DFT results

## Au3Zn (P-6m2)
SevenNet-0 (machine-learned potential) results
V/N: 17.6 Å³ per atom
experiment: Au3Zn (Cmce): volume 16.26 Å³/atom (diffraction)

## TmZnSn2 (P4/nmm)
r²SCAN results
V/N: 23.2 Å³ per atom

## FeCo6Ni5 (Immm)
PET-OMat-S (machine-learned potential) results
V/N: 10.9 Å³ per atom

## SnGe2Si4C3 (Cm)
PBEsol results
V/N: 14.5 Å³ per atom

## Zr2Ag4Zn3 (Fmmm)
r²SCAN results
V/N: 16.9 Å³ per atom

## BaNb2O6 (C2/m)
MACE-MPA-0 (machine-learned potential) results
V/N: 16.4 Å³ per atom
experiment: BaNb2O6 (P21/c): volume 13.86 Å³/atom (diffraction)

## ordered Ba0.5Sr0.5S6 (C2)
PBEsol results
V/N: 25.2 Å³ per atom

## Cs2H4AsPO8 (C2)
PBEsol results
V/N: 15.0 Å³ per atom

## ordered ScP0.5Sb0.5 (P4/mmm)
HSE06 results
V/N: 22.1 Å³ per atom

## Hf2MnO3 (P-62c)
PBEsol results
V/N: 11.8 Å³ per atom

## Ti6Al3C2N (P6322)
rMS-RPBEl results
V/N: 13.8 Å³ per atom

## In2PSb (P-3m1)
PET-OMat-S (machine-learned potential) results
V/N: 25.0 Å³ per atom

## digallium trisulfide (Cmc21)
rVV10 results
V/N: 20.8 Å³ per atom
experiment: Ga2S3 (Cc): volume 21.34 Å³/atom (294 K, diffraction)

## Pt2AuTe3 (P-3m1)
r²SCAN results
V/N: 23.7 Å³ per atom

## ordered Mg0.8Hg0.2Se0.2Te0.8 (Imm2)
MS1 results
V/N: 32.9 Å³ per atom

## AlB2-type YB2 (P6/mmm)
PET-OMat-S (machine-learned potential) results
V/N: 12.1 Å³ per atom
experiment: volume 12.12 Å³/atom (diffraction)